DFT results

| Compound | Space group | System | expt. | Theory | Remark | Result |
|---|---|---|---|---|---|---|
| K2CoSe2 | Ibam | - | - | MACE-MPA-0 (machine-learned potential) | not the ground state | mean atomic volume 29.6 Å³ per atom |
| VWO5 | I4mm | - | - | PBE | - | density of states within about 0.2 eV of the Fermi energy 0.322 states/eV per atom |
| ruthenium arsenide | P6_3mc | - | - | r²SCAN | - | computed electronic band gap 0.00 eV |
| vanadium(III) oxide | Pnma | lattice parameters set to Ti2O3 values | unstrained V2O3 (C2/c): ordered moment 1.2 μB (for V, neutron diffraction) | TPSS | - | density of states within about 0.4 eV of the Fermi energy 0.548 states/eV per atom; spin polarization around the Fermi energy 70.33 %; largest on-site spin moment 1.722 μ_B |
| NaVO2 | C2/m | - | - | PBEsol | - | E_f -2.15 eV per atom |
| TaWMoP3 | P3m1 | - | - | PET-OMat-S (machine-learned potential) | - | lowest q = 0 optical phonon frequency ν_opt (minus sign if imaginary) 120.4 cm-1 |
| Mg2TlAl | F-43m | - | - | PBEsol+D3(BJ)-ATM | - | E_f 0.12 eV per atom |
| FePd4 | R-3m | - | - | PBE+rVV10L | - | net magnetic moment μ 0.82 Bohr magnetons per atom |
| YScInN3 | P3m1 | - | - | optB88-vdW | - | conduction-band effective mass 0.47 mₑ |
| VTiCN | R3m | -1% [0001] uniaxial strain | - | PBE | - | density of states within about 0.2 eV of the Fermi energy 0.404 states/eV per atom; avg. Fermi velocity v_F 4.521 10⁵ m/s |
| NiBi2 | C2/m | -2.4% (001) biaxial strain | - | PBE | - | unit cell dimension a 12.75 Å; lattice parameter b 4.006 Å; lattice parameter c 5.669 Å; volumetric mass density 11.11 g/cm³; average nearest-neighbor distance 2.683 Å; shortest Ni–neighbor distance in the first coordination shell 2.605 Å |
| R8 silicon | R-3 | +2% (0001) biaxial strain | - | PBE | - | strain along the (0001) plane normal -1.042 % |